We ran r2SCAN+rVV10 on BaPdSb2 (Cmcm) and found that its elastic shear modulus is 28 GPa and its Young's modulus is 72 GPa.
We ran DFT-r2SCAN on Zn2Mn3O8 (C2/m) and found that its elastic shear modulus is 55 GPa and its Young's modulus is 149 GPa.
We ran DFT-r2SCAN on Ca13Au7 (R-3) and found that its elastic shear modulus is 9 GPa and its Young's modulus is 25 GPa.
We ran DFT-r2SCAN on DyAg2In (Fm-3m) and found that its elastic shear modulus is 29 GPa and its Young's modulus is 77 GPa.
We ran r2SCAN+rVV10 on Sc4Ga2O (I4/mmm) and found that its elastic shear modulus is 61 GPa and its Young's modulus is 151 GPa.
When HfV2O6 (C2/m) is calculated with r2SCAN+U, the elastic shear modulus is 41 GPa and the Young's modulus is 105 GPa.
We ran r2SCAN+U on Sr2FeO4 (I4/mmm) and found that its elastic shear modulus is 71 GPa and its Young's modulus is 179 GPa.
When Ba3Ir2O7 (I4/mmm) is calculated with DFT-r2SCAN, the elastic shear modulus is 63 GPa and the Young's modulus is 164 GPa.
When Y2SnTe (I41/amd) is calculated with r2SCAN+rVV10, the elastic shear modulus is 37 GPa and the Young's modulus is 92 GPa.
We ran DFT-r2SCAN on Li3Sc5Te8 (R-3m) and found that its elastic shear modulus is 31 GPa and its Young's modulus is 76 GPa.
When Sc2CuGa8 (P4/mmm) is calculated with DFT-r2SCAN, the elastic shear modulus is 37 GPa and the Young's modulus is 97 GPa.
When LaMg3 (Fm-3m) is calculated with DFT-r2SCAN, the elastic shear modulus is 29 GPa and the Young's modulus is 70 GPa.
We ran DFT-r2SCAN on V16Se15I (Cm) and found that its elastic shear modulus is 44 GPa and its Young's modulus is 113 GPa.
We ran DFT-r2SCAN on Fe2GaSi (P4/mmm) and found that its elastic shear modulus is 124 GPa and its Young's modulus is 316 GPa.
We ran DFT-r2SCAN on Cr7IrN16 (Amm2) and found that its elastic shear modulus is 160 GPa and its Young's modulus is 367 GPa.
When YBCO-124 (Ba2YCu4O8) is calculated with DFT-r2SCAN, the elastic shear modulus is 51 GPa and the Young's modulus is 133 GPa.
We ran r2SCAN+rVV10 on BaY2Se3 (P-3m1) and found that its elastic shear modulus is 35 GPa and its Young's modulus is 90 GPa.
When rock-salt scandium monoxide is calculated with DFT-r2SCAN, the elastic shear modulus is 109 GPa and the Young's modulus is 276 GPa.
When Nb48GaSi15 (P1) is calculated with DFT-r2SCAN, the elastic shear modulus is 77 GPa and the Young's modulus is 203 GPa.
When LiMgZr (P4/nmm) is calculated with DFT-r2SCAN, the elastic shear modulus is 23 GPa and the Young's modulus is 56 GPa.
We ran DFT-r2SCAN on Ni2Ru (C2/m) and found that its elastic shear modulus is 116 GPa and its Young's modulus is 300 GPa.
When Li12BiFe4O3(HPO4)3(PO4)4(OH) (P1) is calculated with r2SCAN+U, the elastic shear modulus is 33 GPa and the Young's modulus is 84 GPa.
When BiSb3Te6 (R-3m) is calculated with r2SCAN+rVV10, the elastic shear modulus is 20 GPa and the Young's modulus is 49 GPa. In the lab, BiSb3Te6 (alloy, R-3m) shows a shear modulus of 20 GPa (ultrasonic pulse-echo). In the lab, Bi0.5Sb1.5Te3 (alloy, R-3m) shows a Young's modulus of 59 GPa (polycrystal, zone melted, parallel to growth direction, PEM).
We ran DFT-r2SCAN on LiCd2InS4 (Cm) and found that its elastic shear modulus is 17 GPa and its Young's modulus is 46 GPa.